Calculated properties

Ge₂N₄Si (space group #122), -2% uniaxial strain along [001]
functional: GW (G0W0@r2SCAN)
theoretical lowest direct bandgap: 4.671 eV
median optical excitation energy: 11.04 eV

GeO₄Sn (space group #65)
functional: sX-LDA
theoretical lowest direct bandgap: 2.821 eV

Ca₃HfO₈Sr₃ (space group #12)
functional: PBEsol
theoretical lowest direct bandgap: 3.818 eV

Al₅P₄Sb (space group #160), +1.5% uniaxial strain along [0001], other dimensions held
functional: HSE06
theoretical lowest direct bandgap: 1.462 eV
ΔE vs. the undeformed cell: 2.434 meV atom⁻¹
stress along the uniaxial loading direction (positive for tension): 2.411 GPa

α-krypton(II) fluoride, at 2 GPa
functional: HSE06+D3
theoretical lowest direct bandgap: 5.431 eV

InSnS3 (space group C2/m)
functional: r2SCAN+D3(BJ)
theoretical lowest direct bandgap: 1.244 eV

CaO₃Pd (space group #186)
functional: TASK
theoretical lowest direct bandgap: 2.316 eV

HfO₈Zr₃ (space group #121)
functional: HSE06
theoretical lowest direct bandgap: 5.715 eV
median optical excitation energy: 9.890 eV

tin(II) selenide (space group #87)
functional: vdW-DF-cx
theoretical lowest direct bandgap: 1.257 eV
expt.: SnSe (orthorhombic (GeS-type, Pnma)): smallest direct gap 1.07 eV (single crystal, 20 K, photoreflectance)

As₃LiO₈ (space group #12), +3% biaxial strain in the (001) plane
functional: DD-r2SCANH
theoretical lowest direct bandgap: 3.859 eV

potassium ytterbium selenide (space group #194)
functional: LAK
remark: 4f levels left out
theoretical lowest direct bandgap: 3.394 eV

carbon bisulfide (space group #62)
functional: HSE06+D3
theoretical lowest direct bandgap: 4.340 eV
hole effective mass mh* harmonically averaged over directions: 2.147 m0

cyclooctasulfur oxide (space group #29)
functional: r2SCAN
theoretical lowest direct bandgap: 2.637 eV

Cd₈Mg₂S₆Se₃Te (space group #6), at 4 GPa
functional: r2SCAN
theoretical lowest direct bandgap: 1.352 eV

BaMg₂O₇Si₂ (space group #15), +2% uniaxial strain along [100]
functional: AK13
theoretical lowest direct bandgap: 7.465 eV

SrTiO3 (space group P4mm)
functional: GW (G0W0@PBE)
theoretical lowest direct bandgap: 3.777 eV
expt.: SrTiO3 (cubic perovskite): smallest direct gap 3.75 eV (298 K, Gamma-Gamma)

C₁₃H₆Cl₂N₃O₂ (space group #14)
functional: rev-vdW-DF2
theoretical lowest direct bandgap: 0.799 eV

CaHfO₆Pb₂ (space group #99)
functional: LDA+U
theoretical lowest direct bandgap: 1.740 eV

Br₆GaSc (space group #225)
functional: B3PW91
theoretical lowest direct bandgap: 1.873 eV

Ba₂CdO₃ (space group #62)
functional: BLYP
theoretical lowest direct bandgap: 1.833 eV

PbS₂Sn (space group #38), +2% biaxial strain in the (001) plane, other dimensions held
functional: LDA
remark: doubtful: the k-points may have missed a band edge, or a crossing of bands
theoretical lowest direct bandgap: 1.036 eV

cassiterite (tin(IV) oxide)
functional: PBE0
theoretical lowest direct bandgap: 3.463 eV
expt.: band gap 3.54 eV (tetragonal, 300 K)

C₆F₆ (space group #14)
functional: rVV10
theoretical lowest direct bandgap: 3.022 eV

tetradymite-type Bi₂Se₂Te, +3.6% uniaxial strain along [0001]
functional: rev-vdW-DF2
theoretical lowest direct bandgap: 0.670 eV
expt.: unstrained Bi2Se2Te (alloy, R-3m): band gap 0.25 eV (ARPES at 10-80 K)